When unstrained ZnO (P63mc) is measured, the volume is 11.90 Å³/atom (298 K, diffraction).
Q: What does DFT-PBE give for wurtzite ZnO (space group P63mc) (-1.2% uniaxial strain along [0001])?
A: The atomic volume is 12.4 Å³ per atom.

Task: estimate the DFT-PBEsol result for Hf3CN2 (space group C2/m).
Answer: atomic volume 11.6 Å³ per atom

Task: estimate the DFT-PBE result for BST 50/50 (space group I4mm).
Answer: atomic volume 12.9 Å³ per atom

As measured, unstrained RuO2 (P42/mnm) has a volume of 10.45 Å³/atom (diffraction).
Q: What does PET-MAD-S 1.6 (machine-learned potential) give for rutile-type ruthenia (biaxial ε_∥ = +2.4%, (001) plane)?
A: The atomic volume is 10.7 Å³ per atom.

Q: What does optB88-vdW give for WMoTe₄ (space group P6̄m2) (biaxial ε_∥ = +0.5%, (0001) plane)?
A: The atomic volume is 27.4 Å³ per atom.

In the lab, NiCO3 (R-3c) shows a volume of 8.98 Å³/atom (diffraction).
Task: estimate the DFT-r2SCAN result for gaspéite (nickelous carbonate) (magnetic moments reversed on every other (101̄0) plane).
Answer: atomic volume 8.9 Å³ per atom

Q: What does DFT-PBEsol give for Cs2AgBiBr6 (space group Fm-3m)?
A: The atomic volume is 35.1 Å³ per atom.

Q: What does DFT-r2SCAN give for SrZn₂Ge₂ (space group I4/mmm) (1 GPa)?
A: The atomic volume is 20.0 Å³ per atom.

Task: estimate the DFT-PBE result for MnMoGa₂ (space group P2₁/m).
Answer: atomic volume 14.7 Å³ per atom

Task: estimate the PBE+D3(BJ) result for TiSnS4 (space group P-3m1) (-1.6% biaxial strain in the (0001) plane).
Answer: atomic volume 20.0 Å³ per atom

Q: What does PBE+D4 give for In₆GaN₂As₅ (space group R3m)?
A: The atomic volume is 24.0 Å³ per atom.

Task: estimate the revPBE result for Zn2PbAs (space group Pm).
Answer: atomic volume 22.6 Å³ per atom